Simulation summary

formula & space group & system & functional & result & expt. \\
\hline
MnAg2 & P4/nmm & - & DFT (r2SCAN) & computed energy band gap 0.00 eV & - \\
Be6As2Se3 & I-4m2 & - & r2SCAN+rVV10 & K$_0$ 84 GPa & - \\
Mn2Si13C11N4 & Cmc21 & - & hybrid DFT (HSE06) & computed min. direct gap 3.67 eV & - \\
rhombohedral AlSiSe & R$\bar{3}$m & - & r2SCAN+rVV10 & net spin moment 0.00 μB/atom & - \\
NaSn2S4 & Fd-3m & - & r2SCAN+rVV10 & net spin moment 0.00 μB/atom & - \\
MoRuSi & Pnma & - & DFT (r2SCAN) & mass density 8.94 g/cc; formation energy with respect to competing phases 55 meV atom⁻¹; energy of cohesion 5.93 eV atom⁻¹; DOS(E$_F$) 0.50 per eV per atom & - \\
ZrSnSi2Se6 & P-31c & - & hybrid DFT (HSE06) & computed min. direct gap 1.71 eV & - \\
tetragonal TaCu$_3$ & P4/mmm & - & DFT (r2SCAN) & K$_0$ 179 GPa & - \\
tetragonal LiCu$_2$VSe$_4$ & P$\bar{4}$2m & - & DFT (r2SCAN) & cell volume per atom 23.8 Å^3/atom & - \\
ZnB2O4 & I-4 & - & hybrid DFT (HSE06) & computed energy band gap 6.99 eV & - \\
rhombohedral LiHoS$_2$ & R$\bar{3}$m & carriers: electrons & PBEsol, with HSE06's band energies & n-type density-of-states effective mass from HSE06 bands 1.10 mₑ & - \\
monoclinic aluminum niobate & - & - & r2SCAN, Reuss's bound at 300 K & bulk modulus (Reuss bound) at 300 K calculated with r²SCAN 187.1 GPa & - \\
cubic perovskite SrVO$_3$ & - & - & r2SCAN+DMFT at 600 K with no U on the anions, paramagnetic, from the conductivity under 0.5 eV & ħω_p (DMFT, σ(ω) integrated from 0 to 0.5 eV) 3.56 eV & - \\
rhombohedral Li$_2$Sc$_2$HfC$_2$O$_2$ & R$\bar{3}$m & - & DFT (r2SCAN) & net spin moment 0.00 μB/atom & - \\
orthorhombic lutetium oxide & Immm & - & PBE0 & cell volume per atom 16.0 Å^3/atom & Lu2O3 (I213): volume = 13.94 Å³/atom (diffraction) \\
V2O5 & Cc & - & r2SCAN+D4 & cell volume per atom 13.0 Å^3/atom & V2O5 (Pmmn): volume = 12.65 Å³/atom (diffraction) \\
AlSbO4 & P2/c & - & DFT (r2SCAN) & mass density 5.89 g/cc; formation energy with respect to competing phases 11 meV atom⁻¹; energy of cohesion 5.22 eV atom⁻¹ & - \\
GeMoN4 & R3m & - & DFT (r2SCAN) & cell volume per atom 9.3 Å^3/atom & - \\
WCo2 & I4/mmm & - & DFT (r2SCAN) & cell volume per atom 12.4 Å^3/atom & - \\
trigonal ZrNb$_5$ & P$\bar{3}$m1 & compare: elements & DFT (LDA) & DFT-LDA atomic volume 17.72 Å^3/atom; LDA formation energy 0.049 eV atom⁻¹ & - \\
cubic K$_2$Ba$_2$Mg$_7$Ga$_4$F$_{24}$ & Fd$\bar{3}$m & - & DFT (r2SCAN) & ΔE$_f$ -3.35 eV atom⁻¹ & - \\
cubic tricopper silicide & Pm$\bar{3}$m & - & DFT-PBEsol & ΔE$_f$ -0.10 eV atom⁻¹ & Cu3Si (phase not stated): formation enthalpy = -13.6 kJ/mol, or -0.0352 eV/atom \\
trigonal Mg$_3$Te$_2$I$_2$ & P$\bar{3}$m1 & - & r2SCAN+rVV10 & cell volume per atom 29.6 Å^3/atom & - \\
Tl2HfSi3O9 & P63/m & - & DFT (r2SCAN) & ΔE$_f$ -2.79 eV atom⁻¹ & - \\
orthorhombic BaHgGeSe$_4$ & Ama2 & - & hybrid DFT (HSE06) & computed energy band gap 2.12 eV & band gap = 2.49 eV (orthorhombic) \\
orthorhombic Sr$_3$LuBi$_3$ & Pnma & - & r2SCAN+rVV10 & net spin moment 0.00 μB/atom & - \\
trigonal CaMn$_2$N$_2$ & P$\bar{3}$m1 & - & hybrid DFT (HSE06) & computed energy band gap 1.37 eV & - \\
tetragonal hafnium monoboride & I4$_1$/amd & - & DFT (r2SCAN) & K$_0$ 203 GPa & - \\
rhombohedral PbBi$_6$S$_4$ & R$\bar{3}$m & - & DFT (r2SCAN) & K$_0$ 30 GPa & - \\
cubic Hf$_4$CN$_3$ & Pm$\bar{3}$m & - & DFT (r2SCAN) & energy width ΔE of the transparent range above the lowest plasmon resonance 0.00 eV; spectral bandwidth of optical hyperbolicity 0.00 eV; C* (CIE L*C*h) 35; L* colour parameter 92; CIELAB red–green component -10; b* component in CIE L*a*b* color space 34 & - \\
cubic indium nitride & - & - & r2SCAN, with independent particles & film extinction coefficient at 193 nm 1.28; optical constant n of the film at a wavelength of 193 nm 2.06 & - \\
MoBO3 & P-62c, hexagonal & - & DFT (r2SCAN) & mass density 5.02 g/cc; formation energy with respect to competing phases 89 meV atom⁻¹; energy of cohesion 6.20 eV atom⁻¹ & - \\